Computed values

ScAgCuIn (F-43m), +2% (001) biaxial strain; HISS; volume 18.1 Å³ per atom
In4BN4Sb (R3m), at 3 GPa; DFT-HSE06; volume 15.9 Å³ per atom
lithium iodate (P63), +1.6% (0001) biaxial strain; SCAN+rVV10 (remark: doubtful: the cell isn't fully relaxed); volume 13.0 Å³ per atom [experimental value: unstrained LiIO3 (P63): volume = 13.44 Å³/atom (diffraction)]
Cs2KInBr4 (P2/m), external pressure of 3 GPa; DFT-PBEsol; volume 35.0 Å³ per atom
Ta3Pt (Pm-3n); EAM (force field); volume 18.1 Å³ per atom
MnAg2SnTe4 (I-42m); DFT-r2SCAN; volume 33.0 Å³ per atom
SrAl (I4/mmm); PET-OMAD-S (machine-learned potential); volume 29.2 Å³ per atom
Hf2NbSn (P4/mmm); SCAN+rVV10; volume 20.1 Å³ per atom
CaLu2SbN (P4/mmm); PET-MAD-S 1.6 (machine-learned potential); volume 21.2 Å³ per atom
Hf3MoN4 (I4/mmm); PET-OMAD-S (machine-learned potential); volume 11.0 Å³ per atom
HgCu3O2 (P2); DFT-r2SCAN; volume 14.9 Å³ per atom
ZrSe2 (R-3m); r²SCAN+rVV10; volume 26.4 Å³ per atom